Calculated properties

Within GGA-PBEsol, F(O) in calcium tungstate (CaWO4) (space group I41/amd, no. 141) (1/24 substitution) (remark: doubtful: two programs disagree under PBEsol) is found to have a largest spin moment on one atom of 0.275 μB.
Ir(Sn)^0 in SnIrSr5N2 (space group P4/mmm, no. 123) (36-atom supercell, elemental reference states) was studied in PET-OMat-S (machine-learned potential) (remark: not the ground state), where its formation energy equals 2.79 eV.
Within r2SCAN+D3(BJ), a free-standing 2D crystal of MoSSe (space group R3m, no. 160) (N = 4 layers) (remark: doubtful) is found to have an ionization potential of 4.63 eV.
AgTl3Te2 (space group P21/c) was studied in GGA-PBEsol, where its volume equals 29.6 Å³ per atom. When it is measured, the volume is 30.15 Å³/atom (diffraction).
Within GAM, CsCrI3 (space group Pbcn) is found to have a largest spin moment on one atom of 3.823 μB. Experiment gives CsCrI3 (β, Pbcn) an ordered moment of 3.16 μB (for Cr, 1.2 K, neutron diffraction).
Within optPBE-vdW, the (001) facet of AlIr4 (space group I4/m, no. 87) (9.6 Å thick layer) is found to have a surface energy of 2.78 J/m².
The (100) facet of ZnPtZr4 (space group C2/m, no. 12) (21.7 Å thick layer) was studied in GGA-PBEsol, where its surface energy equals 2.20 J/m².
The (100) facet of Cd2BeSeTe2 (space group Imm2, no. 44) (8.4 Å thick layer) was studied in HSE, where its mean distance to the nearest neighbour equals 2.510 Å, its distance between the film's outermost nuclei equals 6.920 Å and its shortest distance between two atoms equals 2.160 Å.